First-principles data

Calculations on an ultrathin sheet of Ge with WC yield an average DOS within approximately ±0.2 eV of the Fermi level of 0.192 states/eV per atom.
With DFT-PBEsol, we obtain for an ultrathin sheet of HfSe2 (+1.6% in-plane biaxial strain) a CBM depth below vacuum of 5.0 eV.
Calculations on Sr2CaO3 (No. 164) (biaxial ε∥ = +1.2%, (0001) plane) with DFT-PBE yield an energy relative to the unstrained structure of 2.516 meV/atom and an average in-plane normal stress (+ tensile, − compressive) of 2.175 GPa.
With DFT-r2SCAN, we obtain for Tl2VCS (No. 187) a net spin moment of 0.2 μB per atom.
With r²SCAN+rVV10, we obtain for PbZrO3 (No. 87) a CBM effective mass of 0.41 m_0.
With rigid-ion Morse (force field), we obtain for GeSi2O6 (No. 5) (under +1.5% shear between [100] and [010]) an energy relative to the unstrained structure of 0.343 meV/atom and a shear stress τ of 0.537 GPa.
Calculations on ZnSnO3 (C2/m) with MACE-MPA-0+D3(BJ) (machine-learned potential) yield a heat of formation of -1.8 eV per atom.
With SevenNet-0 (machine-learned potential), we obtain for Hf2CoNi3Si4 (C222) (+1.5% biaxial strain in the (001) plane) an energy relative to the unstrained structure of 4.524 meV/atom and an average in-plane normal stress (+ tensile, − compressive) of 3.586 GPa.
With DFT-r2SCAN, we obtain for Ti2RuCu (P4mm) a computed band-gap energy of 0.0 eV.
With PET-OMAD-S (machine-learned potential), we obtain for Al3GaSb4 (No. 215) (+2% biaxial strain in (001), no Poisson relaxation) an energy relative to the unstrained structure of 7.848 meV/atom and an average in-plane normal stress (+ tensile, − compressive) of 2.140 GPa.
Calculations on SrC2N2S2 (C2/c) with GLLB-SC (remark: doubtful) yield a reciprocal of the direction-averaged inverse hole effective mass of 1.734 m_0.
Calculations on Al3P2As (No. 21) (+2.4% biaxial strain in (001), no Poisson relaxation) with HSE06@PBE yield a computed band-gap energy of 2.1 eV.
Calculations on Ba2ZrTiO6 (P4/mmm) with revTPSS yield a cell volume per atom of 14 Å³ per atom.
With PET-OMAD-S (machine-learned potential), we obtain for BaLaBi2Sb2 (No. 8) (remark: without LO-TO splitting) a maximum zone-center phonon frequency (no LO-TO splitting) of 122 1/cm.
Calculations on NbAs (No. 109) with MACE-MPA-0 (machine-learned potential) yield a C44 of 93.51 GPa.
Calculations on CdCl2-type MgCl2 with PET-OMAD-S+D3(BJ) (machine-learned potential) yield a cell volume per atom of 21 Å³ per atom. As measured, MgCl2 (R-3m) has a volume of 21.88 Å³/atom (diffraction).